First-principles data

| Crystal | Space group | System | expt. | Theory | Calculated Eg (direct) [eV] |
|---|---|---|---|---|---|
| zinc antimonate | P42/mnm | r2SCAN-optimized structure | band gap 3.35 eV (powder, UV-vis diffuse reflectance) | LC-ωPBE | 8.34 |